Calculated properties

ZrSnSSe$_{3}$ (#8) was studied in evGW0@r²SCAN, where its calculated bandgap equals 1.51 eV.
LuRh$_{2}$PtB (#123) was studied in AM05, where its calculated bandgap equals 0.00 eV.
2H-MoTe2 (P63/mmc) was studied in r²SCAN0, where its calculated bandgap equals 1.89 eV. When it is measured, the band gap is 0.88 eV (2H, 300 K, infrared measurement at ambient conditions).
Within DFT-HSE06, PdNi2Ga (P4/mmm) (+1.6% biaxial strain in the (110) plane) (remark: doubtful: it relaxed to a cell whose proportions differ from the given one's by over 8%) is found to have a calculated bandgap of 0.00 eV.
Within DFT (LDA), Mg$_{3}$Ir$_{2}$RhSn$_{3}$ (#189) (same cell size and shape as Mg$_{3}$Ir$_{2}$RhGa$_{3}$) is found to have a calculated bandgap of 0.00 eV.
ordered Cd$_{0.75}$Zn$_{0.25}$Se (#160) (under 1 GPa pressure) was studied in DFT-HSE06, where its calculated bandgap equals 1.60 eV.
Al$_{3}$B$_{2}$P$_{5}$ (#160) was studied in DFT-PBEsol, where its calculated bandgap equals 0.68 eV.
Within PBEsol+DMFT, Hf3VN4 (P-6m2) (on the lattice of Hf3NbN4) is found to have a calculated bandgap of 0.00 eV.
Within HSE12s, SrPbNb$_{2}$O$_{8}$ (#12) is found to have a calculated bandgap of 4.68 eV.
Zr$_{2}$CP (#166) was studied in DFT (LDA), where its calculated bandgap equals 0.00 eV.
Within rVV10, ordered CuIn$_{0.5}$Ga$_{0.5}$Te$_{2}$ (#82) (remark: doubtful: the gap is so narrow that the bands may be crossed or inverted) is found to have a calculated bandgap of 0.10 eV. Experimentally, CuIn0.5Ga0.5Te2 (alloy, I-42d) has a band gap of 1.27 eV (film, optical absorption).
ZrMoS$_{4}$ (#6) ((001) in-plane biaxial strain of -1.5%) was studied in DFT-r2SCAN, where its calculated bandgap equals 0.00 eV.